compound, space group, case, lab value, theory, remark, result
Sb2Se2Te, -, "nanosheet, +1.5% in-plane biaxial strain", -, MACE-MPA-0 (machine-learned potential), -, lowest zone-centre optic mode frequency (negative when imaginary) 45.65 1/cm
ordered Ge0.25Si0.75, R3m, "(0001) biaxial strain, ε = -1.2%", -, DFT-PBEsol, -, relative change in the (0001) interplanar spacing 0.548 %
ZnP2O6, Cc, -1% [100] uniaxial strain, -, DFT-PBEsol, -, calculated band-gap energy 4.8 eV
Nb3MoO6, R3, "(0001) biaxial strain, ε = -0.5%", -, DFT-PBEsol, -, N(E) within ~0.2 eV of E_F 0.646 states/eV per atom; strain energy 0.634 meV atom⁻¹; average in-plane stress (σ_xx + σ_yy)/2 (tensile > 0) -1.719 GPa
ordered Co2Hf0.5Zr0.5Si2, Cmmm, under 10 GPa, -, DFT-PBE, -, mean atomic volume 13 Å³ per atom
AgAuSn, I4mm, -, -, MACE-MPA-0 (machine-learned potential), -, E_form -0.1 eV per atom
Pd3Ir2NiSi3, Pm, -, -, DFT-PBEsol, -, mass density 11.65 g/cm³; mean distance to the closest neighbouring atom 2.364 Å; length of lattice vector a 6.153 Å; length of lattice vector b 3.640 Å; lattice parameter c 6.183 Å; lattice parameter β (conventional cell) 119.4 deg
HfS3, P21/m, +3% biaxial strain in the (001) plane, -, r2SCAN+rVV10, -, mean atomic volume 21 Å³ per atom
MnFe2Si, Fm-3m, -, "a = 5.664 Å (L2_1 full Heusler, 300 K, powder XRD)", DFT-PBEsol, -, length of lattice vector a 5.522 Å; mass density 7.683 g/cm³; mean distance to the closest neighbouring atom 2.391 Å
Mn5FeSn2, Amm2, at 15 GPa, -, DFT-PBE, -, largest local spin magnetic moment μ_spin 1.589 μ_B
ordered SrHf0.5Ti0.5O3, I4/m, -, -, DFT (r2SCAN), doubtful, m_e* 0.84 m_e
ordered GaTe0.75Se0.25, P-3m1, "P-3m1 ordered phase, 17% dissimilar pairs", -, r2SCAN+rVV10, doubtful: it includes the strain energy of another functional's geometry, total-energy difference E − E(ordered P3m1) 0.105 meV atom⁻¹
MgTe, Fm-3m, -, MgTe (P63mc): volume = 33.00 Å³/atom (diffraction), PET-OMat-S (machine-learned potential), -, mean atomic volume 27 Å³ per atom
ScTaInC, P63mc, "(0001) biaxial strain, ε = -1.6%", -, PET-OMAD-S (machine-learned potential), -, strain energy 6.695 meV atom⁻¹; average in-plane stress (σ_xx + σ_yy)/2 (tensile > 0) -4.234 GPa
Ba3Ni4P4, Immm, -, -, DFT-PBE, -, E_form -0.6 eV per atom
BaPbTiSnO6, I-4, -, -, r2SCAN+rVV10, doubtful: it includes the strain energy of another functional's geometry, E_form -2.6 eV per atom